Calculated properties

Crystal; Space group; System; lab value; Method; Result
Ti4O5; I4/m; (100) surface, 6.6 Å film; -; PBE; "average nearest-neighbor distance ⟨dNN⟩ 1.981 Å; extent of the slab's atomic coordinates along the surface normal 5.915 Å; closest atom–atom distance 1.900 Å"
Si3GeSn2(100) surface; Imm2; film thickness: 6.2 Å, termination: H; -; RPBE; ionization potential 4.54 eV
scheelite lutetium vanadate(001) surface; -; 11.0 Å thick film; bulk LuVO4 (I41/amd): band gap 3.87 eV (luminescence excitation spectra); r2SCAN; calculated VBM–CBM gap 2.90 eV
D03-ordered triiron aluminide; -; -; ordered moment 2.16 μB (DO3, for Fe, 298 K, Fe_II site (8 Fe neighbours), spin moment, neutron diffraction); r2SCAN; maximum spin magnetic moment on a single atom 2.502 μB
MoIrO5; Amm2; -; -; r2SCAN; calculated VBM–CBM gap 0.00 eV
ZnSnPAs; Cc; (010) surface, 8.2 Å film; -; PBE; calculated VBM–CBM gap 0.64 eV
Al2ScIn3N6; P31m; Sn_In, site fraction 1/9; -; r2SCAN; "a-axis lattice constant 5.874 Å; cell length c 5.463 Å; average bond length at the dopant site (4 nearest neighbors) 2.075 Å; volumetric strain based on volume per atom 0.486 %"
SrTe2; Pa-3; -; -; HSE06@PBE; calculated lowest direct band-gap energy E_dir 2.492 eV